Calculated properties

When the barium rhodium germanide BaRh₂Ge₂ (I4/mmm) is calculated with r2SCAN+rVV10, the V/N is 21.0 Å³/atom.

We ran r²SCAN on the barium manganese copper arsenide BaMnCuAs₂ (P4/nmm) and found that its calculated E_gap is 0.00 eV.

We ran r²SCAN on the lead magnesium titanium oxide PbMgTi₂O₆ (R3̄) and found that its formation energy from the elements is -2.87 eV per atom.

We ran r2SCAN fit to orders on the rubidium mercury fluoride RbHgF₄ (I4₁/amd) (transition: Néel) and found that its Weiss constant from a fit to ordered spin states is -163 K, its magnon bandwidth from energy mapping is 84 meV and its spin-wave velocity (total-energy mapping) is 59.5 km/s.

We ran r²SCAN on the rubidium barium gadolinium hydride RbBaGdH₆ (P6̄2c) and found that its net spin moment is 0.00 μB/atom.

We ran r2SCAN+D4 on SiBr₂ (P1̄) and found that its formation energy from the elements is -0.67 eV per atom.

We ran r2SCAN+rVV10 on Th₂CI₂ (P3̄m1) and found that its net spin moment is 0.00 μB/atom.

When the potassium magnesium beryllium fluoride KMgBe₃F₉ (P6₃) is calculated with r2SCAN0, the net spin moment is 0.00 μB/atom.

When SrCO3 (P41212) is calculated with r²SCAN, the formation energy from the elements is -2.40 eV per atom. In the lab, SrCO3 (Pnma) shows a formation enthalpy of -1220.1 kJ/mol, or -2.5291 eV/atom (298 K).

When the Sc-Pt-Al compound ScPt₂Al (P6₃/mmc) is calculated with GGA-PBEsol, the PBEsol orientation-averaged coefficient of linear thermal expansion α at 300 K in the full quasiharmonic approximation is 10.0 ppm/K and the PBEsol share of the thermal expansion from γ > 0 modes offset by γ < 0 modes at 300 K is 0.0 %.

We ran r²SCAN on the europium hafnium oxide Eu₂HfO₄ (Cmce) and found that its formation energy from the elements is -3.42 eV per atom.

When Y4Mg5Al3 (P-6m2) is calculated with r²SCAN, the net spin moment is 0.00 μB/atom.

We ran r²SCAN on the Yb-Pd-Al compound YbPdAl₂ (Cmcm) (spin polarization neglected) and found that its rigidity modulus is 38 GPa and its Young's modulus is 98 GPa.

We ran r²SCAN on the calcium copper oxide CaCu₂O₃ (Cmmm) and found that its largest atomic magnetic moment is 0.52 μB, its μ_0M is 0.00 T and its FM stabilisation energy against the most favourable competing order is -103 meV per magnetic atom. As measured, CaCu2O3 (Pmmn) has an ordered moment of 0.2 μB (for Cu).

When the vanadium bromide VBr₃ (P6₃/mcm) is calculated with r2SCAN+U, the largest atomic magnetic moment is 1.81 μB, the μ_0M is 0.00 T and the FM stabilisation energy against the most favourable competing order is -20 meV per magnetic atom.

We ran r²SCAN on the sodium yttrium niobium oxide NaY₂NbO₆ (P2₁/c) and found that its V/N is 12.7 Å³/atom.